La$_{3}$GaBr$_{3}$ [Pm$\bar{3}$m, cubic]
functional: PBE
E$_{f}$: -1.48 eV/atom

ordered Ge$_{0.9}$Si$_{0.1}$ [I$\bar{4}$m2, tetragonal], under +2.4% shear between [001] and [100]
functional: HSE06
remark: doubtful: the step to a band edge, which was taken from another method's bands, may not hold here
calculated smallest direct gap: 0.848 eV

Mn2HgSn [Pmmm], +1.5% biaxial strain in the (100) plane
functional: PBE
calculated bandgap energy: 0.00 eV

ordered Si$_{1.5}$Ge$_{0.5}$C [Imm2, orthorhombic], uniaxial [100] strain of +1.6%, laterally clamped
functional: LAK
DOS near E$_{F}$ (about ±0.2 eV): 0.123 states/eV per atom

BaCaYNbO$_{6}$ [F$\bar{4}$3m, cubic]
functional: MACE-MPA-0 (machine-learned potential)
mean atomic volume: 15.2 Å³ per atom

ordered Ga$_{0.25}$Al$_{0.75}$As [P$\bar{3}$m1, trigonal], (11$\bar{2}$0) in-plane biaxial strain of -1.2%
functional: PBEsol
strain perpendicular to the (11$\bar{2}$0) plane: 1.320 %

MnZn$_{3}$Fe$_{8}$O$_{16}$ [P$\bar{4}$m2, tetragonal]
functional: PBE+U
E$_{f}$: -1.77 eV/atom

Cr3Re7 [P3m1]
functional: r2SCAN
E$_{f}$: 0.27 eV/atom

CrB [Pnma, orthorhombic]
functional: PBEsol
DOS near E$_{F}$ (about ±0.2 eV): 0.829 states/eV per atom

InGa$_{4}$AlN$_{6}$ [Cm, monoclinic]
functional: MS2
harmonic mean of the directional hole effective masses: 0.489 m0

Cu2HgSiTe4 [Ama2]
functional: r2SCAN+D3(BJ)
remark: doubtful: it includes the strain energy of another functional's geometry
E$_{f}$: -0.09 eV/atom

GaAlB2N4 [Cm], +1.2% biaxial strain in the (001) plane
functional: PBEsol
mean atomic volume: 8.4 Å³ per atom

24R-SiC, -1.5% biaxial (0001) strain at constant perpendicular cell length
functional: PBEsol
average distance from each atom to its closest neighbor: 1.864 Å
distance from carbon to the closest atom in its first coordination shell: 1.864 Å
longest C–neighbour distance in the first coordination sphere: 1.885 Å

zinc-blende AlP [F$\bar{4}$3m, cubic], (001) in-plane biaxial strain of -1.6%
functional: r2SCAN
mean atomic volume: 20.1 Å³ per atom

ordered Mg$_{0.5}$Zn$_{0.5}$O [Pmn2$_{1}$, orthorhombic], -0.8% [001] uniaxial strain
functional: PBEsol
mean atomic volume: 11.9 Å³ per atom

ordered CoGe$_{0.25}$Si$_{0.75}$ [P2$_{1}$, monoclinic], under +6.75% shear between [100] and [010]
functional: PBEsol
average distance from each atom to its closest neighbor: 2.290 Å
distance from germanium to the closest atom in its first coordination shell: 2.302 Å
longest Ge–neighbour distance in the first coordination sphere: 2.848 Å

W2Mo2S3Te5 [Pm]
functional: PBE+D3(BJ)
mean atomic volume: 22.0 Å³ per atom

CdZnO2 [R3m], +1% biaxial strain in the (0001) plane
functional: PET-OMat-S (machine-learned potential)
wavenumber of the lowest-lying optical phonon at the Brillouin zone centre (negative if imaginary): 67.90 cm-1

eta-Cu$_{2}$In, at p = 7.5 GPa
functional: PBEsol
mean atomic volume: 13.9 Å³ per atom

Ba$_{6}$In$_{5}$N [R$\bar{3}$c, rhombohedral], (11$\bar{2}$0) in-plane biaxial strain of -3.6%
functional: PET-OMat-S (machine-learned potential)
elastic strain energy: 14.46 meV per atom
average of the two in-plane principal stresses (tension taken as positive): -1.770 GPa

CsBiF6 [R-3], +5.4% shear strain between [1-100] and [0001]
functional: HSE06@PBE
remark: doubtful: the cell may not be fully relaxed
calculated bandgap energy: 5.04 eV

CdHgSTe [R3m], at 1.5 GPa
functional: PBEsol
remark: without LO-TO splitting
highest-frequency Γ mode without LO–TO splitting: 267 cm-1

Y3GaO6 [R3]
functional: r2SCAN
electron band mass: 0.48 m0

ZrTaC$_{2}$ [R$\bar{3}$m, rhombohedral], -1% [0001] uniaxial strain
functional: PBEsol
lattice constant a: 3.216 Å
c lattice constant: 15.64 Å
ρ$_{calc}$: 10.53 g cm⁻³
average distance from each atom to its closest neighbor: 2.249 Å
distance from tantalum to the closest atom in its first coordination shell: 2.229 Å
longest Ta–neighbour distance in the first coordination sphere: 2.229 Å

ordered K$_{0.5}$Na$_{0.5}$HS [Pm, monoclinic]
functional: PBE
mean atomic volume: 21.7 Å³ per atom

ordered WS$_{1.5}$Se$_{0.5}$, 2D slab, uniaxial strain of -1% in the sheet plane, transverse to the shortest primitive vector
functional: r2SCAN
calculated bandgap energy: 2.02 eV

Fe$_{3}$Ni$_{2}$ [Fmmm, orthorhombic], (001) in-plane biaxial strain of +1%
functional: PBEsol
longest Fe–neighbour distance in the first coordination sphere: 3.074 Å
strain perpendicular to the (001) plane: -0.917 %

CoPd$_{3}$Fe$_{2}$ [Amm2, orthorhombic]
functional: PET-OMat-S (machine-learned potential)
polycrystalline shear modulus in the Voigt-Reuss-Hill approximation: 46.01 GPa
modulus of elasticity (Hill average): 124.6 GPa
Hill-averaged Poisson ratio: 0.354
longitudinal sound speed in the polycrystalline material: 4.541 km/s
transverse acoustic velocity v$_{T}$ in polycrystalline form: 2.158 km/s
Debye temperature (elastic): 301.9 K

MgGe2ZnO4 [P3m1]
functional: SevenNet-0 (machine-learned potential)
E$_{f}$: -1.43 eV/atom

AuAg8In2Sb [Amm2], +0.8% biaxial strain in the (001) plane
functional: MACE-MPA-0 (machine-learned potential)
mean atomic volume: 19.7 Å³ per atom

Ti$_{3}$Ta$_{3}$C$_{4}$N$_{2}$ [P4mm, tetragonal], under +1.2% shear between [110] and [001]
functional: PBE
average distance from each atom to its closest neighbor: 2.177 Å
distance from titanium to the closest atom in its first coordination shell: 2.163 Å
longest Ti–neighbour distance in the first coordination sphere: 2.198 Å

ScAlO3 [R3c], +3.6% uniaxial strain along [11-20]
functional: MACE-MPA-0 (machine-learned potential)
mean atomic volume: 10.2 Å³ per atom
expt.: unstrained ScAlO3 (Pnma): volume = 9.30 Å³/atom (293 K, diffraction)